{"compound": "Co₃NiSi₈", "space_group": "R3̄m, no. 166", "system": "uniaxial [112̄0] strain of +1%, laterally clamped", "method": "LDA", "density of states within about 0.4 eV of the Fermi level [states/eV per atom]": 0.288}
{"compound": "MgIn3", "space_group": "P4/mmm", "system": "started as P4/mmm", "method": "PBE", "remark": "doubtful", "mean Fermi velocity [10⁵ m/s]": 9.136}
{"compound": "HfVO₄", "space_group": "Cm, no. 8", "method": "PBEsol+U", "net moment [μB per atom]": 0.2}
{"compound": "AlBP₂", "space_group": "C2/m, no. 12", "method": "rVV10", "energy of formation [eV per atom]": -0.2}
{"compound": "TaCd₃", "space_group": "Pm3̄m, no. 221", "system": "+1% biaxial strain parallel to (001)", "method": "PET-OMat-S (machine-learned potential)", "volume [Å³ per atom]": 20}
{"compound": "Ti₅C₂N₃", "space_group": "R3̄m, no. 166", "method": "PBE", "volume [Å³ per atom]": 10}
{"compound": "Li2VNbO6", "space_group": "Fm-3m", "method": "HSE06", "calculated smallest direct gap [eV]": 1.748}
{"compound": "L12 Ag₃Au", "space_group": "Pm3̄m, no. 221", "system": "lattice fixed to that of Ag₃In", "method": "LDA", "elastic constant C44 [GPa]": 41.10, "Poisson's ratio (Hill average)": 0.378, "longitudinal speed of sound in a polycrystal [km/s]": 3.406, "transverse speed of sound in a polycrystal [km/s]": 1.508, "elastic Debye temperature [K]": 196.7}
{"compound": "ScInAlN₃", "space_group": "Imm2, no. 44", "system": "uniaxial [001] strain of +2.4%, laterally clamped", "method": "SevenNet-l3i5+D3(BJ) (machine-learned potential)", "energy relative to the unstrained cell [meV/atom]": 6.771, "uniaxial stress, positive in tension [GPa]": 8.120}
{"compound": "HfZr₃CN₃", "space_group": "P3m1, no. 156", "method": "PBEsol", "volume [Å³ per atom]": 12}
{"compound": "InGaSbAs", "space_group": "R3m", "method": "PBEsol", "volume [Å³ per atom]": 28}
{"compound": "MnCo", "space_group": "Pm3̄m, no. 221", "method": "PBEsol", "bulk modulus [GPa]": 226}
{"compound": "Al₂SbAs", "space_group": "P4̄m2, no. 115", "method": "PBEsol", "density [g/cm³]": 4.000, "mean distance to the nearest neighbour [Å]": 2.535, "lattice constant a [Å]": 4.190, "lattice constant c [Å]": 5.926, "mean distance from the Al site to its 4 nearest neighbours [Å]": 2.568}
{"compound": "BaAl₂HfO₆", "space_group": "R32, no. 155", "method": "r2SCAN", "calculated smallest direct gap [eV]": 3.789}
{"compound": "Ba2SnTiO6", "space_group": "P4/mmm", "system": "at 6 GPa", "method": "rev-vdW-DF2", "calculated smallest direct gap [eV]": 2.102}
{"compound": "TaAl", "space_group": "P4/mmm", "method": "PBE", "density of states within about 0.2 eV of the Fermi level [states/eV per atom]": 0.379, "mean Fermi velocity [10⁵ m/s]": 5.662, "elastic constant C11 [GPa]": 345.7, "elastic constant C12 [GPa]": 35.44, "elastic constant C13 [GPa]": 110.2, "elastic constant C33 [GPa]": 221.2}
{"compound": "KTlCl₂", "space_group": "P3̄m1, no. 164", "method": "PBE", "volume [Å³ per atom]": 33}
{"compound": "Cs₂NaBr₃", "space_group": "P3̄m1, no. 164", "system": "lattice fixed to that of Cs₂NaCl₃", "method": "HSE06@PBE", "calculated smallest direct gap [eV]": 5.494}
{"compound": "Ba₂ZrSnO₆", "space_group": "P4/mmm, no. 123", "system": "uniaxial [001] strain of +3%, laterally clamped", "method": "LDA", "calculated band gap [eV]": 1.8, "experiment": "unstrained BaZr0.5Sn0.5O3 (alloy, Pm-3m): band gap = 4.2 eV (UV-vis diffuse reflectance at room temperature)"}
{"compound": "Zr₃Al", "space_group": "Pm3̄n, no. 223", "method": "PBE", "remark": "doubtful: it includes the strain energy of another functional's geometry", "energy of formation [eV per atom]": -0.2}
{"compound": "Ti₂IrPtSi₄", "space_group": "Pm, no. 6", "system": "applied [010]–[100] shear of +1.5%", "method": "PBEsol", "density of states within about 0.2 eV of the Fermi level [states/eV per atom]": 0.448, "energy relative to the unstrained cell [meV/atom]": 0.573, "shear stress [GPa]": 0.866}
{"compound": "silica (SiO₂)", "space_group": "Ima2, no. 46", "method": "Tersoff (force field)", "volume [Å³ per atom]": 19, "experiment": "SiO2 (P3221): volume = 12.55 Å³/atom (diffraction)"}
{"compound": "Ni3Cu3Sn2", "space_group": "Pm", "system": "at 3 GPa", "method": "LDA (VWN)", "calculated band gap [eV]": 0.0}
{"compound": "silicon (Si)", "space_group": "C2/m, no. 12", "system": "(001)-plane biaxial strain: +1.6%, cell clamped out of plane", "method": "PET-OMat-S (machine-learned potential)", "energy relative to the unstrained cell [meV/atom]": 6.004, "mean in-plane stress, positive in tension [GPa]": 2.739}